potassium manganese titanium sulfide (K2MnTiS4) [Fddd] | r2SCAN+rVV10 | mean atomic volume: 26.6 Å3/atom
Y-Ir-Ga compound YIrGa6 [P4/mmm] | r2SCAN meta-GGA | mean atomic volume: 18.2 Å3/atom
Fe-Ni-Pt compound FeNi4Pt4 [I4/mmm] | r2SCAN meta-GGA | mean atomic volume: 13.0 Å3/atom
Sc4Rh2ZnGa [R-3m] | r2SCAN meta-GGA | mean atomic volume: 17.6 Å3/atom
Y-Au-Al compound Y2AuAl2 [C2/m] | r2SCAN meta-GGA | mean atomic volume: 22.6 Å3/atom
Y-Mg-Fe compound YMgFe [Cmcm] | r2SCAN meta-GGA | mean atomic volume: 22.5 Å3/atom
yttrium iron gallium oxide (Y3Fe4GaO12) [I-42d] | r2SCAN+U | mean atomic volume: 11.8 Å3/atom
strontium copper neptunium oxide (Sr2CuNpO6) [C2/m] | r2SCAN meta-GGA | mean atomic volume: 13.8 Å3/atom
ordered TlBr0.5Cl0.5 [P4/mmm] | r2SCAN+rVV10 | mean atomic volume: 34.2 Å3/atom
cesium copper mercury fluoride (Cs2CuHgF6) [I4/mmm] | r2SCAN+U | mean atomic volume: 17.6 Å3/atom
Mo-Cr-Fe compound MoCrFe4 [F-43m] | r2SCAN meta-GGA | mean atomic volume: 12.8 Å3/atom
CsCeCoSe3 [Cmcm] | r2SCAN+rVV10 | mean atomic volume: 30.4 Å3/atom
LuCmN2 [R-3m] | r2SCAN meta-GGA | mean atomic volume: 14.6 Å3/atom
Sc3Pt4Ge4 [Immm] | r2SCAN meta-GGA | mean atomic volume: 17.1 Å3/atom
yttrium cobalt germanide (Y2CoGe4) [Amm2] | r2SCAN meta-GGA | mean atomic volume: 19.2 Å3/atom
Chevrel phase InMo6Se8 | r2SCAN meta-GGA | mean atomic volume: 21.7 Å3/atom
cesium sodium neodymium iodide (Cs2NaNdI6) [Fm-3m] | r2SCAN+rVV10 | mean atomic volume: 46.1 Å3/atom
La2PSi [Cmcm] | r2SCAN+rVV10 | mean atomic volume: 27.1 Å3/atom
C15H9ClO [P2_1] | r2SCAN+rVV10 | mean atomic volume: 10.1 Å3/atom
scandium protactinium telluride (ScPaTe4) [C2/m] | r2SCAN+rVV10 | mean atomic volume: 34.3 Å3/atom
As2K3Te4 [C2/c] | r2SCAN+rVV10 | mean atomic volume: 39.0 Å3/atom
terbium antimonide (Tb4Sb3) [I-43d] | r2SCAN+rVV10 | mean atomic volume: 27.5 Å3/atom [expt.: volume = 27.44 Å³/atom (diffraction)]
Sr-Pd-Bi compound SrPd6Bi4 [P-6m2] | r2SCAN meta-GGA | mean atomic volume: 21.7 Å3/atom
BCr5Ge3 [P6_3/mcm] | r2SCAN meta-GGA | mean atomic volume: 12.2 Å3/atom